I₆KLaLi₂ (space group R3) was studied in hybrid DFT (HSE06), where its calculated electronic band gap equals 4.44 eV. Within DFT (r2SCAN), FeMn₂Si₂ (space group Immm) is found to have a calculated electronic band gap of 0.00 eV. BrH₄K₅ (space group R3̄m) was studied in DFT (r2SCAN), where its lowest photon energy hν with α ≥ 10 μm⁻¹ equals 4.125 eV, its reflectivity at 589 nm equals 6.402 %, its index of refraction at 589 nm equals 1.677, its Im(ñ) at 589 nm equals 0.000, its index of refraction at 193 nm equals 1.207 and its Im(ñ) at 193 nm equals 0.525. Within SOGGA, Mo2Ni (space group I4/mcm) (+1.6% biaxial strain in the (001) plane) is found to have an electronic DOS in a window of about ±0.2 eV centered on the Fermi energy of 1.068 states/eV per atom, an E_strain of 9.049 meV per atom and a mean in-plane stress (negative in compression) of 6.778 GPa. Within DFT (r2SCAN), Cl₂Fe₂O₄Sr₃ (space group I4/mmm) is found to have an electronic DOS in a window of about ±0.4 eV centered on the Fermi energy of 0.232 states/eV per atom, a degree of spin polarisation around EF of -69.06 %, a GH of 44.24 GPa, a Hill-averaged Young's modulus of 110.6 GPa, a C11 of 155.0 GPa and a C12 of 97.21 GPa. Co₄NiS₈V (space group R3m) ((0001) in-plane biaxial strain of +2%) was studied in DFT (r2SCAN), where its out-of-plane strain ε⊥ for the (0001) orientation equals -1.492 %. PtS₃SeV (space group P3m1) (antiferromagnetic order between adjacent (101̄0) planes) was studied in r²SCAN+D3(BJ), where its electronic DOS in a window of about ±0.4 eV centered on the Fermi energy equals 0.389 states/eV per atom, its largest single-site spin moment (m_max) equals 1.237 μB and its energy difference E − EFM (reference initialized as FM) equals 58.92 meV per V atom. In experiments on O4V2Zn (I41/amd) at ambient pressure, the ordered moment is 0.65 μB (for V, 1.8 K, neutron powder diffraction). Within BEEF-vdW, tetragonal spinel O₄V₂Zn (under 2 GPa) is found to have an electronic DOS in a window of about ±0.4 eV centered on the Fermi energy of 0.582 states/eV per atom and a largest single-site spin moment (m_max) of 1.611 μB. Within r²SCAN+D3(BJ), 2H-niobium(IV) selenide (under uniaxial strain of +1% in the [112̄0] direction) is found to have an average transverse strain of -0.254 %. Within TASK, CO2 (space group P42/mnm) (at 0.5 GPa) is found to have a calculated electronic band gap of 9.11 eV. Within hybrid DFT (HSE06), F₃₀O₆S₇ (space group R3̄) is found to have a calculated direct gap Eg,dir of 5.318 eV. Within hybrid DFT (HSE06), ZnN6 (space group C2) is found to have a calculated electronic band gap of 4.80 eV.